DFT results

1. ordered Sn0.5Ge0.5Te [Fdd2, orthorhombic], (100) slab, slab thickness = 10.8 Å: MACE-MPA-0 (machine-learned potential) surface energy 0.30 J/m²
2. WTiZrSi2 [Cmmm, orthorhombic]: OFR2 energy of formation -0.68 eV per atom
3. Zn4S2SeTe [P-4m2, tetragonal], O_S, 1 out of 8: hybrid DFT (HSE06) substitution energy -0.08 eV
4. Zn2Au2Ca3Sb4 [P-3m1, trigonal], Ba_Ca (12-fold site), 1 out of 9: hybrid DFT (HSE06) (remark: doubtful: it includes the strain energy of another functional's geometry) substitution energy -0.32 eV
5. NbSiSe [P4/nmm, tetragonal], V_Nb^0, 48-atom host supercell, chemical potentials taken from the elemental phases: SevenNet-l3i5 (machine-learned potential) (remark: doubtful: it includes the strain energy of another functional's geometry) defect formation energy 2.32 eV
6. WNb2TaS8 [Pmm2, orthorhombic]: HISS+SOC density of states within about 0.4 eV of the Fermi level 0.341 states/eV per atom
7. cadmium gallate (CdGa2O4) [Ama2, orthorhombic], N_O (site 1 of 3), 1 out of 24: DFT (LDA) net spin moment of the cell 1 μB, largest spin moment on one atom 0.732 μB
8. LiBeAs [P63mc], neutral As vacancy, 72-atom cell, from the pure elements: DFT-PBEsol defect formation energy 4.07 eV
9. PtTeCl2 [P-1, triclinic], two-dimensional structure, 2 ML: hybrid DFT (HSE06) calculated smallest direct gap 2.142 eV
10. Ni2Pt3Pd2 [Fmm2, orthorhombic]: DFT-PBEsol lattice constant a 3.846 Å, lattice constant b 3.850 Å, lattice constant c 25.75 Å, density 15.95 g/cm³, mean distance to the nearest neighbour 2.590 Å, mean distance from Pt to its 12 nearest neighbours 2.735 Å
11. Zr4MgN5 [I4/m, tetragonal], V_N^0 (next to 2 Mg and 4 Zr), simulation box of 30 atoms: DFT-PBEsol density of states within about 0.4 eV of the Fermi level 0.242 states/eV per atom
12. AuRhNb [I4mm, tetragonal], (110) slab, slab thickness = 11.9 Å: MGGAC density of states within about 0.2 eV of the Fermi level 0.618 states/eV per atom
13. InNi2CoSb [P-6m2, hexagonal], V_Sb^0, 30-atom host supercell, chemical potentials taken from the elemental phases: AM05 (remark: doubtful: it includes the strain energy of another functional's geometry) defect formation energy 2.57 eV
14. L21 GaPd2Sc, (110) slab, slab thickness = 6.7 Å: DFT (r2SCAN) calculated band gap 0.00 eV
15. wurtzite cadmium selenide, Bi_Cd, 1 out of 18: hybrid DFT (HSE06) calculated widest gap near the Fermi level 1.567 eV, calculated gap between filled and empty levels 0.000 eV [measured: undoped CdSe (P63mc): band gap 1.74 eV (300 K)]
16. epsilon-indium monoselenide, Y_In (site 1 of 2), dopant: Y, 25%: HSE06+D3 (remark: doubtful: the cells may differ in a second way, such as a distortion that only some of them made, so their differences needn't come from the stated change) calculated widest gap near the Fermi level 1.208 eV, calculated gap between filled and empty levels 1.208 eV [measured: undoped InSe (P-6m2): band gap 1.31 eV (4 K, near-band-edge photoluminescence peak)]
17. In2Zn4Zr3 [C2/m, monoclinic], (110) slab, slab thickness = 7.9 Å: r2SCAN+D3(BJ)-ATM surface energy 1.87 J/m²
18. Bi2RbCsS4 [C2, monoclinic], (100) slab, slab thickness = 19.6 Å: hybrid DFT (HSE06) ionization potential 5.24 eV
19. Mo5Ir4Ni [P4/mmm]: DFT-PBEsol lowest optical phonon at the zone centre (negative if imaginary) 58.29 cm⁻¹
20. Sc2YTe4 [C2/m, monoclinic], (001) slab, slab thickness = 6.4 Å: DFT (r2SCAN) density of states within about 0.2 eV of the Fermi level 0.502 states/eV per atom
21. α-magnesium sesquicarbide, Re_Mg, dopant: Re, 6.25%: DFT (r2SCAN) net spin moment of the cell 1 μB
22. Co2Nb [Fd-3m, cubic], Au_Nb, 1 out of 8: DFT-PBEsol density of states within about 0.4 eV of the Fermi level 1.461 states/eV per atom, spin polarisation near the Fermi level -10.30 %, largest spin moment on one atom 0.340 μB
23. SnCuNb [Pnma, orthorhombic], (010) slab, slab thickness = 3.9 Å: hybrid DFT (HSE06) work function 4.40 eV
24. Al3Co2Fe [P4/mmm, tetragonal]: OFR2 (remark: doubtful: it includes the strain energy of another functional's geometry) energy of formation -0.51 eV per atom